{"compound": "Au2Se", "space_group": "Pn-3m, no. 224", "method": "HSE06", "calculated band gap [eV]": 2.81}
{"compound": "ilmenite cadmium metastannate", "space_group": "R-3, no. 148", "method": "G0W0 with spin-orbit coupling", "calculated band gap [eV]": 3.08, "experimental value": "band gap = 3.07 eV (ilmenite)"}
{"compound": "BiPdLi", "space_group": "F-43m, no. 216", "method": "r2SCAN+rVV10", "calculated band gap [eV]": 0.00}
{"compound": "GaCsOBr2", "space_group": "P-4, no. 81", "method": "HSE06", "calculated band gap [eV]": 4.86}
{"compound": "Li9MgB9", "space_group": "P-6m2", "method": "r2SCAN", "calculated band gap [eV]": 0.00}
{"compound": "AuCsBr2Cl", "space_group": "I4/mmm, no. 139", "method": "r2SCAN+rVV10", "calculated band gap [eV]": 0.43}
{"compound": "thallium oxychloride (TlOCl)", "space_group": "R-3m, no. 166", "method": "HSE06", "calculated band gap [eV]": 1.91}
{"compound": "WSc2Ba3O9", "space_group": "P-3m1, no. 164", "method": "HSE06", "calculated band gap [eV]": 3.96}
{"compound": "LaBr3Cl2O4", "space_group": "C2/m, no. 12", "method": "evGW0", "calculated band gap [eV]": 4.05}
{"compound": "BN", "space_group": "R-3m", "method": "HSE06", "calculated band gap [eV]": 5.27, "experimental value": "BN (hexagonal, P63/mmc): band gap = 6.0 eV (direct)"}
{"compound": "Mg5CaSb4", "space_group": "P-3m1, no. 164", "method": "r2SCAN+rVV10", "calculated band gap [eV]": 0.75}
{"compound": "Pb2RaCl6", "space_group": "P-3m1, no. 164", "method": "r2SCAN+rVV10", "calculated band gap [eV]": 4.29}
{"compound": "NaPoI", "space_group": "P4/nmm, no. 129", "method": "PBE", "calculated band gap [eV]": 0.00}
{"compound": "KSnSb", "space_group": "R-3m", "method": "HSE06", "calculated band gap [eV]": 0.85, "experimental value": "KSnSb (P63mc): optical gap = 0.54 eV (from a Tauc plot for an indirect gap, at an unstated temperature, by diffuse reflectance)"}
{"compound": "Ba2Rh3Pt", "space_group": "R-3m", "method": "r2SCAN", "calculated band gap [eV]": 0.00}
{"compound": "WNb2O7", "space_group": "I-4m2, no. 119", "method": "r2SCAN", "calculated band gap [eV]": 0.00}